Within r2SCAN0, Mg$_2$SnSe$_4$ (Cmc2$_1$, #36) is found to have a calculated energy band gap of 1.65 eV. When Al2Se3 (α) is measured, the band gap is 3.1 eV. Within GLLB-SC, Al2Se3 (Imm2) is found to have a calculated energy band gap of 3.17 eV. Within GW (G0W0 from r2SCAN), B$_8$P$_6$SbAs (Amm2, #38) (-3.6% uniaxial strain along [001]) is found to have a calculated energy band gap of 1.27 eV. Hf$_3$Ti$_3$CoSeS (P$\bar{6}$, #174) (-1.6% biaxial strain in the (0001) plane) was studied in HSE06, where its calculated energy band gap equals 0.00 eV. Within HSE06, Ca$_2$ZrS$_2$Se$_2$ (I4/mmm, #139) (at 3 GPa) is found to have a calculated energy band gap of 0.41 eV. Within PBEsol, WMoRuCu (Pmm2, #25) (at 7.5 GPa) is found to have a calculated energy band gap of 0.00 eV. SnHg$_3$Se$_4$ (I$\bar{4}$2m, #121) (+1% uniaxial strain along [100]) was studied in PBEsol (remark: doubtful: the gap is so narrow that the bands may be crossed or inverted), where its calculated energy band gap equals 0.02 eV. Within PBE0, C$_6$HCl$_2$N$_3$O$_6$ (C2, #5) is found to have a calculated energy band gap of 4.67 eV. AlSbSe (P21/m) was studied in r2SCAN+D3(BJ), where its calculated energy band gap equals 1.42 eV. PbZn$_3$S$_2$Se$_2$ (Cmm2, #35) was studied in LDA, where its calculated energy band gap equals 0.63 eV. ThBi (Imma) was studied in HSEsol+SOC, where its calculated energy band gap equals 0.00 eV. Within HISS, NaCrHfTe$_4$ (Cm, #8) (spins ferromagnetic) is found to have a calculated energy band gap of 0.62 eV. Within HSE06, rhombohedral Ba2LaRuO6 (barium lanthanum ruthenium oxide) (R-3, No. 148) (uniaxial strain ∥ [0001]: +1%) is found to have a calculated energy band gap of 2.24 eV. As measured, unstrained NiMoO4 (C2/m) has a band gap of 2.2 eV. Within HSE06, alpha-NiMoO4 (C2/m) (+0.8% biaxial strain in the (001) plane) is found to have a calculated energy band gap of 4.21 eV. Within PBEsol+DMFT, Co$_2$HfZr$_2$S$_8$ (C2/m, #12) (on the lattice of Mn2HfZr2S8) is found to have a calculated energy band gap of 0.00 eV. Within HSEsol, NiBiNO (P4/nmm, #129) is found to have a calculated energy band gap of 0.00 eV. Within HSEsol, In3GaSb4 (I-42m) (-2% uniaxial strain along [110]) is found to have a calculated energy band gap of 0.17 eV. Within MS1, PbSiP$_2$ (I$\bar{4}$2d, #122) (on the lattice of CdSiP2) is found to have a calculated energy band gap of 0.00 eV. Al2InGaSe2S2 (Cm) (Cm order with 67% unlike pairs) was studied in r2SCANh, where its calculated energy band gap equals 2.35 eV. Within HSE06, Sc$_3$PtNi$_2$ (P4/mmm, #123) is found to have a calculated energy band gap of 0.00 eV. Zr3Pd2PtIn3 (P-62m) (on the lattice of Ti3Pd2PtIn3) was studied in LDA, where its calculated energy band gap equals 0.00 eV. ordered Zr$_{0.75}$Ti$_{0.25}$Se$_2$ (Imm2, #44) was studied in HSE06, where its calculated energy band gap equals 0.50 eV. Experimentally, unstrained Ta2O5 (Amm2) has a band gap of 4.0 eV (powder, diffuse reflectance). B-tantala (C2/c, #15) (-4.5% uniaxial strain along [100]) was studied in GW (G0W0 from r2SCAN), where its calculated energy band gap equals 5.01 eV. Na2FeH4 (I4/mmm) was studied in PBEsol, where its calculated energy band gap equals 0.00 eV.